Computed values

Formula; Space group; System; Theory; Remark; Volume [Å³/atom]; measured
Zn3BeO4; No. 121; -; MACE-MPA-0 (machine-learned potential); -; 10.8; -
Mg2YNbO6; R3; -; SevenNet-0 (machine-learned potential); -; 12.1; -
HgCdZn2S3Se; No. 38; (100)-plane biaxial strain: +2.25%; hybrid DFT (HSE06); -; 24.1; -
Li2K2SeTe; No. 99; +2.4% uniaxial deformation along [110]; DFT (r2SCAN); -; 27.6; -
CoAuS2; No. 166; -; PET-OMat-S+D3(BJ) (machine-learned potential); -; 16.4; -
In2AsBi; No. 122; -; PET-MAD-S 1.6 (machine-learned potential); -; 32.9; -
TiSnHfSe6; No. 8; -; HSE06+D3(BJ); -; 23.7; -
PdGe; No. 198; -; DFT (r2SCAN); -; 15.7; PdGe (Pnma): volume = 15.75 Å³/atom (diffraction)
Ru3PdAl4; Pmmm; -; DFT (r2SCAN); -; 13.4; -
CaSrP; No. 10; -; HSE06+D3(BJ); -; 36.1; -
FeB2; Pnma; at 10 GPa; DFT-PBEsol; -; 6.8; FeB2 (P6/mmm) at ambient pressure: volume = 8.12 Å³/atom (diffraction)
Pd5TlAs; No. 123; -; OFR2; -; 16.2; -
BiCa2I; No. 166; -; DFT-PBEsol; -; 34.4; -
V2ScLuO8; No. 82; -; hybrid DFT (HSE06); -; 10.9; -
In5BAs2Sb4; P3m1; -; DFT-PBEsol; -; 30.1; -
Li2ReBr6; R-3; -; rVV10; not the ground state; 25.6; -
Nb4TiMo3; P4/mmm; -; N12; -; 16.6; -
LiLaRhSb; F-43m; -; DFT-PBEsol; -; 19.4; -
NbTa2AsP2; No. 38; -; DFT-PBEsol; -; 16.0; -
In2BNP2; No. 8; -2.25% uniaxial deformation along [001]; MACE-MPA-0 (machine-learned potential); -; 17.3; -
TaV; No. 65; -; DFT-PBEsol; -; 15.5; -
P2O3; No. 43; -; DFT-PBEsol; -; 18.0; P2O3 (P21/m): volume = 16.60 Å³/atom (diffraction)
VLiTe2; No. 194; -; PET-OMAD-S (machine-learned potential); -; 20.7; -
TlRbGe2Cl6; No. 146; -; DFT-PBEsol; -; 28.9; -